{"compound": "Cu3Co2", "space_group": "#166", "system": "-0.5% biaxial strain in the (0001) plane", "method": "DFT-PBE", "cell length a [Å]": 2.498, "length of lattice vector c [Å]": 31.81, "mass per unit volume [g/cm³]": 8.939, "average distance from each atom to its closest neighbor [Å]": 2.498, "shortest Cu–neighbor distance in the first coordination shell [Å]": 2.498, "distance from copper to the furthest atom in its first coordination sphere [Å]": 2.584}
{"compound": "AlIn3B2N6", "space_group": "#8", "method": "LAK", "electron effective mass [mₑ]": 0.22}
{"compound": "sphalerite (ZnS)", "system": "-1% uniaxial strain along [111]", "method": "Stillinger-Weber (force field)", "cell volume per atom [Å3/atom]": 19.7, "measured": "unstrained ZnS (F-43m): volume 19.09 Å³/atom (diffraction)"}
{"compound": "Ti2SrBaO6", "space_group": "#38", "system": "at 8 GPa", "method": "PET-OMAD-S (machine-learned potential)", "cell volume per atom [Å3/atom]": 11.7}
{"compound": "FeCoO3", "space_group": "R-3", "method": "PET-OMat-S (machine-learned potential)", "bulk elastic modulus [GPa]": 191}
{"compound": "B1 AgBr", "method": "AM05", "cell volume per atom [Å3/atom]": 23.5, "measured": "volume 24.04 Å³/atom (diffraction)"}
{"compound": "Zr4C3N", "space_group": "#166", "system": "+1.6% biaxial strain in the (10-10) plane", "method": "LAK", "mean density of states in a window of roughly ±0.2 eV centred on EF [states/eV per atom]": 0.152, "total energy per atom referenced to zero strain [meV per atom]": 10.21, "average in-plane stress (tensile positive) [GPa]": 7.758}
{"compound": "Cu2AgSb", "space_group": "#156", "method": "PET-MAD-S 1.6 (machine-learned potential)", "C44 [GPa]": 10.00}
{"compound": "SnLi3C2", "space_group": "#44", "method": "PET-MAD-S 1.6 (machine-learned potential)", "cell volume per atom [Å3/atom]": 17.0}
{"compound": "zinc-blende BeSe", "space_group": "F-43m", "method": "DFT-PBE", "calculated band gap [eV]": 3.82, "measured": "band gap 4.2 eV"}
{"compound": "1T-SnS2", "method": "PET-MAD-S 1.6+D3(BJ) (machine-learned potential)", "bulk elastic modulus [GPa]": 40, "measured": "bulk modulus 29 GPa (berndtite, single crystal, isothermal, linear P-V fit to 5 GPa, static compression)"}
{"compound": "Y3Sc4InN8", "space_group": "Pmmm", "method": "DFT-PBEsol", "calculated smallest valence-to-conduction band gap at the same k-point [eV]": 0.182}
{"compound": "Ni", "method": "DFT-PBEsol", "bulk elastic modulus [GPa]": 227, "measured": "bulk modulus 186 GPa"}
{"compound": "CsCl-type LiAu", "space_group": "Pm-3m", "method": "WC", "calculated band gap [eV]": 0.00}
{"compound": "PdFe", "space_group": "#194", "method": "MACE-MPA-0 (machine-learned potential)", "remark": "without LO-TO splitting", "maximum zone-center phonon frequency (no LO-TO splitting) [cm^-1]": 226}
{"compound": "TiSnPb2O6", "space_group": "#225", "method": "SevenNet-0 (machine-learned potential)", "lowest zone-center optical phonon frequency (negative if imaginary) [cm^-1]": -136.8}